DFT results

Task: estimate the MACE-MPA-0 (machine-learned potential) result for InPbSe2 (P4/mmm, no. 123) (remark: without LO-TO splitting).
Answer: top zone-centre optical mode 103 cm^-1

Task: estimate the GGA-PBE result for Pt2Pd2GeSi3 (Pm, no. 6) (+3% shear strain between [100] and [010]).
Answer: average DOS within approximately ±0.2 eV of the Fermi level 0.259 states/eV per atom

Q: What does BLYP give for YGaS3 (R3c, no. 161) (at 0.5 GPa)?
A: The effective mass of electrons is 0.59 m_0.

Q: What does PET-MAD-S 1.6 (machine-learned potential) give for CdAs (Pbca, no. 61)?
A: The average volume per atom is 23.9 Å^3/atom.

Task: estimate the GGA-PBEsol result for Sr4As2O (I4/mmm, no. 139) (remark: doubtful: it includes the strain energy of another functional's geometry).
Answer: formation energy -1.64 eV atom⁻¹

Q: What does HSE06@PBE give for CdMgZn2Te4 (Pmm2, no. 25)?
A: The computed electronic band gap is 1.87 eV.

Task: estimate the LDA result for TiSiO4 (Cmmm) (-1% biaxial strain in the (001) plane).
Answer: computed min. direct gap 0.991 eV

Q: What does r²SCAN give for zirconium germanate (P-42_1m, no. 113)?
A: The average volume per atom is 11.1 Å^3/atom.
Measurements on ZrGeO4 (I41/a) find a volume of 10.41 Å³/atom (diffraction).

Q: What does non-SCC DFTB (tight binding) give for silicon carbide (P3m1, no. 156)?
A: The bulk modulus K is 197 GPa.
Measurements on SiC (β, F-43m) find a bulk modulus of 220 GPa.

Task: estimate the GGA-PBEsol result for Fe2CoPd (Cmcm, no. 63).
Answer: unit cell dimension a 5.768 Å, b-axis lattice constant 8.328 Å, c-axis lattice parameter 4.038 Å, volumetric mass density 9.488 g cm⁻³ and mean nearest-neighbor separation 2.429 Å

Q: What does PW91 give for ScSn3Si4 (Pm-3m, no. 221) (+0.75% biaxial strain in the (001) plane)?
A: The average DOS within approximately ±0.2 eV of the Fermi level is 0.617 states/eV per atom.

Q: What does GGA-PBE give for ScBN2 (R3m, no. 160) (remark: doubtful)?
A: The hole effective mass mh* harmonically averaged over directions is 2.968 m_0.

Task: estimate the GGA-PBE result for VO2 (I4/mmm) (no spin) (remark: doubtful: it includes the strain energy of another functional's geometry).
Answer: energy relative to the ferromagnetically initialized configuration 87.43 meV per V atom

Task: estimate the GGA-PBE result for LaCr4Si2 (Pnnm, no. 58).
Answer: average volume per atom 15.7 Å^3/atom

Task: estimate the GGA-PBEsol result for matlockite-type yttrium oxychloride (+1.5% biaxial strain in the (001) plane) (remark: doubtful).
Answer: hole effective mass mh* harmonically averaged over directions 0.921 m_0

Task: estimate the r²SCAN result for actinium dihydride (Fm-3m, no. 225) (-0.75% uniaxial strain along [111]).
Answer: average DOS within approximately ±0.2 eV of the Fermi level 0.287 states/eV per atom, mean Fermi speed 5.978 10⁵ m/s, strain energy 0.348 meV atom⁻¹ and uniaxial normal stress (compression negative) -0.856 GPa

Task: estimate the GGA-PBEsol result for Hf3MoC4 (R-3m, no. 166) (+2.25% biaxial strain in the (0001) plane).
Answer: lattice strain perpendicular to the (0001) planes -1.423 %

Q: What does LDA give for inverse Heusler Mn2CoGe (+0.5% uniaxial strain along [001])?
A: The magnetic moment per atom is 0.75 μ_B/atom.
As measured, unstrained Mn2CoGe (F-43m) has a saturation moment per atom of 0.7475 μB (polycrystal, 5 K, SQUID).

Task: estimate the GGA-PBEsol result for Ti3VO8 (Cmmm, no. 65) (remark: doubtful: the average over energy may be far from the value at the Fermi level itself, and can even change the other way).
Answer: average DOS within approximately ±0.4 eV of the Fermi level 0.289 states/eV per atom and spin polarization ratio near the Fermi energy 83.59 %

Q: What does LDA give for TaSnS4 (P-6m2, no. 187)?
A: The average volume per atom is 19.3 Å^3/atom.

Q: What does r²SCAN give for Cu2Tl2SSe3 (C2, no. 5) (remark: doubtful: it includes the strain energy of another functional's geometry)?
A: The formation energy is -0.30 eV atom⁻¹.

Q: What does PW91 give for SnGe3 (P3m1) (+4.5% shear strain between [1-100] and [0001])?
A: The average DOS within approximately ±0.2 eV of the Fermi level is 0.094 states/eV per atom.

Task: estimate the HSE06@PBE result for zinc orthotellurate (R3, no. 146) (-2.4% biaxial strain in the (0001) plane).
Answer: computed min. direct gap 3.183 eV

Task: estimate the GGA-PBEsol result for SnGe5N8 (Pm) (+2.4% biaxial strain in the (001) plane, other dimensions held).
Answer: mean nearest-neighbor separation 1.871 Å, shortest bond length from N to its first coordination sphere 1.819 Å and distance from N to its farthest first-shell neighbor 2.044 Å